Calculated properties

- RbLaTa2O7 [P4/mmm, #123]: DFT-PBEsol computed band gap 2.22 eV [experiment: band gap = 3.88 eV (powder, diffuse reflectance)]
- Sn11Si [Cm]: DFT-PBE formation energy 0.04 eV/atom